Simulation summary

orthorhombic Cd₂MgO₄Zn [Cmc2₁], -3.6% (010) biaxial strain | PBEsol | energy relative to the unstrained cell 13.24 meV/atom | mean in-plane stress, positive in tension -3.993 GPa
hexagonal S₄SnTa [P6̄m2] | rev-vdW-DF2 | density of states within about 0.2 eV of the Fermi level 0.549 states/eV per atom
tetragonal Ba₂BiNbO₆ [P4/mmm] | PBE | theoretical band gap 0.00 eV; vs experimental value: Ba2BiNbO6 (double perovskite, R-3): band gap = 2.8 eV (film, 300 K, UV-vis-NIR absorption)
CsCd4P3 [R-3m] | PBEsol | bulk modulus 45 GPa
tetragonal Al₂As₄GaSc [I4/mmm] | PBEsol | formation energy -0.38 eV per atom
tetragonal GeSe₄Sn [I4̄], (001) in-plane biaxial strain of +1.5%, no out-of-plane cell relaxation | PBE (remark: without LO-TO splitting) | highest zone-center phonon 267 cm⁻¹
CoNiF4 [P21/c], -0.75% uniaxial strain along [010] | PBEsol | volume 11.1 Å³ per atom
cubic GaP [F4̄3m], using the GaAs cell parameters | optB88-vdW | shear modulus (Hill average) 40.40 GPa | Young's modulus (Hill average) 88.74 GPa | elastic constant C11 79.62 GPa | elastic constant C12 15.42 GPa | elastic constant C44 47.12 GPa; vs experimental value: unstrained GaP (F-43m): shear modulus = 56.5 GPa, Young's modulus = 139 GPa (polycrystal, 298 K), C12 = 62.53 GPa (single crystal, 300 K); unstrained GaP (cubic, F-43m): C11 = 140.5 GPa; unstrained GaP (zincblende, F-43m): C44 = 71.6 GPa
SnGeO4 [Cmmm] | PBEsol (remark: without LO-TO splitting) | highest zone-center phonon 775 cm⁻¹
fcc Cu, at 5 gigapascals | rSCAN | theoretical band gap 0.00 eV; vs experimental value: Cu (Fm-3m) at ambient pressure: band gap = 0 eV (a metal, no gap)
trigonal S₅SeZn₆ [P3m1] | HSE06@PBE | theoretical band gap 2.76 eV
monoclinic Hf₂O₈TiZr [Cm] | HSE06 | theoretical band gap 3.58 eV
MgZnIn4O8 [F-43m] | PBE+D3(BJ) | electron effective mass 0.20 electron masses
monoclinic LuO₁₄Ta₂Y₅ [C2/m], using the LaY₅Ta₂O₁₄ cell parameters | PBE | hole mass (harmonic mean over directions) 2.096 m_e
cubic CaTiO3 [Pm-3m] | PBEsol (remark: doubtful) | hole mass (harmonic mean over directions) 1.146 m_e
trigonal Cd₃S₄Se₂Zn₃ [P3m1] | PET-MAD-S 1.6 (machine-learned potential) | bulk modulus 61 GPa
GaAl4PAs4 [R3m], -2% biaxial strain in the (0001) plane | PBE | lattice constant a 3.941 Å | lattice constant c 49.72 Å | density 3.786 g/cm³ | mean distance to the nearest neighbour 2.425 Å | shortest distance from As to its first shell of neighbours 2.437 Å | longest distance from As to its first shell of neighbours 2.476 Å
orthorhombic AsNa [P2₁2₁2₁], at 1 gigapascals | LDA | hole mass (harmonic mean over directions) 0.558 m_e
rhombohedral MgO₂Zn [R3̄m] | PBEsol+U | energy relative to the C2/m structure 3.82 meV/atom
bcc Fe, at 6 gigapascals | PET-OMat-S (machine-learned potential) | volume 10.8 Å³ per atom; vs experimental value: Fe (Im-3m) at ambient pressure: volume = 11.77 Å³/atom (300 K, diffraction)
cubic Cu₂O [Pn3̄m], +1.5% uniaxial deformation along [001] | HSEsol | theoretical smallest direct gap 1.881 eV; vs experimental value: unstrained Cu2O (Pn-3m): band gap = 2.1 eV (direct)
rhombohedral MoSeTe [R3m] | PBE | electron effective mass 0.49 electron masses
zincblende BiGa [F4̄3m] | PBEsol+D3(BJ) | Poisson's ratio (Hill average) 0.300 | longitudinal speed of sound in a polycrystal 3.176 km/s | transverse speed of sound in a polycrystal 1.698 km/s | elastic Debye temperature 180.7 K
rhombohedral MoN₂W [R3] | PBEsol | formation energy -0.50 eV per atom
trigonal GaN₃Sc₂ [P3̄m1], +2.4% (0001) biaxial strain | rev-vdW-DF2 | theoretical band gap 0.76 eV
orthorhombic O₂Si [C222₁], (100) in-plane biaxial strain of -4.5%, no out-of-plane cell relaxation | r2SCAN (remark: doubtful) | hole mass (harmonic mean over directions) 2.179 m_e
S₆Sn₂Ti, 2D form | PBE | electron affinity 5.85 eV
trigonal Cd₆S₅Se [P3m1] | HSE06@PBE | theoretical band gap 1.62 eV
double perovskite La₂LiO₆Ru | PBE+rVV10L | largest spin moment on one atom 1.916 μB; vs experimental value: ordered moment = 2.2 μB (for Ru, give or take 0.2, by neutron diffraction)
tetragonal Cl₄ITl₅ [P4/mmm] | TPSS | hole mass (harmonic mean over directions) 0.784 m_e
monoclinic Co₄Ge₇Si [C2], +1.5% uniaxial deformation along [100] | r2SCAN | density of states within about 0.4 eV of the Fermi level 0.383 states/eV per atom
ε-FeSi-type NiSi | PBE | volume 11.5 Å³ per atom; vs experimental value: NiSi (Pnma): volume = 12.15 Å³/atom (diffraction)